Simulation summary

PBEsol run on CaAl2As2 (R-3m) finished: average volume per atom = 23 Å3/atom
PBEsol run on L12 TiIr₃, +2% biaxial strain in the (111) plane finished: average volume per atom = 15 Å3/atom; vs experimental value: unstrained TiIr3 (Pm-3m): volume 14.21 Å³/atom (diffraction)
r2SCAN run on ordered In₀.₇₅Ga₀.₂₅Te₀.₂₅Se₀.₂₅S₀.₅ (Pm, monoclinic) finished: average volume per atom = 27 Å3/atom
HSEsol run on CaLaFe₂C₂ (Imma, orthorhombic) finished: average volume per atom = 16 Å3/atom
PBEsol run on half-Heusler NbIrSn, -1.6% biaxial strain in the (001) plane finished: average volume per atom = 19 Å3/atom
HSE06 run on Hf2RhPt3 (P4mm) finished: average volume per atom = 17 Å3/atom
r2SCAN run on ordered In₀.₄Al₀.₆P₀.₂As₀.₈ (I-4m2, tetragonal), at 6 GPa finished: average volume per atom = 23 Å3/atom
r2SCAN run on β-tellurium trioxide, -3% biaxial strain in the (11-20) plane finished: average volume per atom = 11 Å3/atom; vs experimental value: unstrained TeO3 (R-3c): volume 11.27 Å³/atom (diffraction)
r2SCAN run on VNi₂ (I4/mmm, tetragonal) finished: average volume per atom = 11 Å3/atom; vs experimental value: VNi2 (Immm): volume 11.57 Å³/atom (diffraction)
HISS run on La2OsPd (Amm2) finished: average volume per atom = 24 Å3/atom
r2SCAN run on Sr₂AsCl (R-3m, rhombohedral) finished: average volume per atom = 31 Å3/atom
HSE06 run on ordered PdNi₂Zn₀.₅Cd₂.₅ (I4/mmm, tetragonal), at 6 GPa finished: average volume per atom = 14 Å3/atom
PBEsol run on ordered CdBeS₁.₅Se₀.₅ (R3m, rhombohedral), -1% uniaxial strain along [1-100] finished: average volume per atom = 20 Å3/atom
PBEsol run on SrSi4O9 (P-6c2) finished: average volume per atom = 12 Å3/atom
r²SCAN-L run on B₂PAs (Pmc2₁, orthorhombic), -1.2% biaxial strain in the (001) plane finished: average volume per atom = 12 Å3/atom
r2SCAN run on Sc₃Pd₂Au (P4/mmm, tetragonal) finished: average volume per atom = 18 Å3/atom
r2SCAN run on TiNi₅Sb (P4/mmm, tetragonal) finished: average volume per atom = 13 Å3/atom
B3LYP run on rock-salt lead(II) selenide, -3.6% uniaxial strain along [111] finished: average volume per atom = 31 Å3/atom; vs experimental value: unstrained PbSe (Fm-3m): volume 28.45 Å³/atom (120 K, diffraction)
LDA run on CsScTe₂ (P6₃/mmc, hexagonal) finished: average volume per atom = 33 Å3/atom
vdW-DF2 run on Si₇C (Pmm2, orthorhombic), -0.8% uniaxial strain along [100] finished: average volume per atom = 18 Å3/atom
OFR2 run on Cu3Au-type Ni₃Sn, +3% biaxial strain in the (001) plane finished: average volume per atom = 13 Å3/atom; vs experimental value: unstrained Ni3Sn (Pm-3m): volume 13.03 Å³/atom (diffraction)
r²SCAN+rVV10 run on ZrHfNi2Ge4 (P4mm) finished: average volume per atom = 16 Å3/atom
LDA run on Hf₃N₂ (C2/m, monoclinic) finished: average volume per atom = 13 Å3/atom
PET-OMat-S (machine-learned potential) run on B₅P₃AsSb (R3m, rhombohedral) finished: average volume per atom = 13 Å3/atom
LAK run on ZnPd2In (Fm-3m) finished: average volume per atom = 17 Å3/atom
SOGGA run on RbNaPtF6 (P312) finished: average volume per atom = 18 Å3/atom
r2SCAN run on W₂MoB₂ (P4/mbm, tetragonal) finished: average volume per atom = 11 Å3/atom
PET-OMat-S (machine-learned potential) run on PdPt₂Sb₂ (R-3m, rhombohedral), -1% uniaxial strain along [1-100] finished: average volume per atom = 20 Å3/atom
AM05 run on ScZrSn (I4mm, tetragonal) finished: average volume per atom = 22 Å3/atom
PBEsol run on calcium pyrotantalate (P-1, triclinic) finished: average volume per atom = 15 Å3/atom; vs experimental value: Ca2Ta2O7 (Fd-3m): volume 12.67 Å³/atom (diffraction)
r²SCAN+D3(BJ) run on ZrNbGe₂Sb₂ (P4mm, tetragonal) finished: average volume per atom = 20 Å3/atom
HSE06 run on K2TeBr3Cl3 (Cm) finished: average volume per atom = 34 Å3/atom